Calculated properties

According to DFT-LDA, the Ca-Pd-Rh compound Ca2PdRh (Fm-3m, no. 225) has a density of states within about 0.2 eV of the Fermi level of 0.359 states/eV per atom. At the DFT (PBEsol) level, Hf2Ir2BiSb (hafnium iridium bismuth antimonide) (P-4m2, no. 115) shows an energy of mixing from HfIrSb and HfIrBi in the F-43m structure of 3.126 meV/atom. At the r2SCAN meta-GGA level, the Mo-Rh-Sn compound MoRh6Sn (P4/mmm, no. 123) shows a density of 11.89 g/cm³, a mean distance to the nearest neighbour of 2.685 Å, a lattice constant a of 5.493 Å, a lattice constant c of 3.853 Å and a mean distance from the Sn site to its 12 nearest neighbours of 2.774 Å. At the AM05 level, the Cu-Sn compound Cu5Sn (C2, no. 5) shows a density of states within about 0.2 eV of the Fermi level of 0.279 states/eV per atom. At the DFT (PBEsol) level, Sr2MnO4 (strontium manganese oxide) (I4/mmm, no. 139) (-1.2% biaxial strain in the (100) plane) (remark: not the ground state) shows a volume of 12 Å³/atom. In experiments on unstrained Sr2MnO4 (I4/mmm), the volume is 12.80 Å³/atom (diffraction). At the r2SCAN+rVV10 level, HfTa3Ga2N2 (hafnium tantalum gallium nitride) (P3m1, no. 156) (remark: doubtful: it includes the strain energy of another functional's geometry) shows an energy of formation of -0.9 eV/atom. According to DFT (PBEsol), Hf3GeO8 (C2/m, no. 12) has a lowest optical phonon at the zone centre (negative if imaginary) of 65.00 cm⁻¹, a mean lattice thermal conductivity at 300 K of 8.675 W/(m K) and a mean lattice thermal conductivity at 300 K with a single isotope of each element of 8.712 W/(m K). According to HSE06 hybrid DFT, Cs2AuScH6 (cesium gold scandium hydride) (Cm, no. 8) has a lowest optical phonon at the zone centre (negative if imaginary) of 35.48 cm⁻¹. According to SOGGA, In4GaP3Sb2 (R3m, no. 160) (+1.6% biaxial strain in the (11-20) plane) has an energy relative to the unstrained cell of 4.236 meV/atom and a mean in-plane stress, positive in tension of 1.529 GPa. At the vdW-DF3-opt2 level, Ta2Si (P63/mmc) shows an energy of formation of -0.2 eV/atom. Experimentally, Ta2Si (I4/mcm) has a formation enthalpy of -126 kJ/mol, or -0.435 eV/atom (298 K). At the PET-OMAD-S (machine-learned potential) level, TiSi2C3 (Pmm2) shows a bulk modulus of 192 GPa. At the r2SCAN meta-GGA level, tetragonal hafnium oxide (+2.4% biaxial strain in the (100) plane) shows a lowest optical phonon at the zone centre (negative if imaginary) of -99.03 cm⁻¹, a mean electronic relative permittivity of 4.678 and a long-wavelength refractive index (mean over directions) of 2.163. Experiment gives unstrained HfO2 (phase not stated) an electronic permittivity of 4 (refractive index squared) and a refractive index of 2.08 (at 600 nm, 298 K).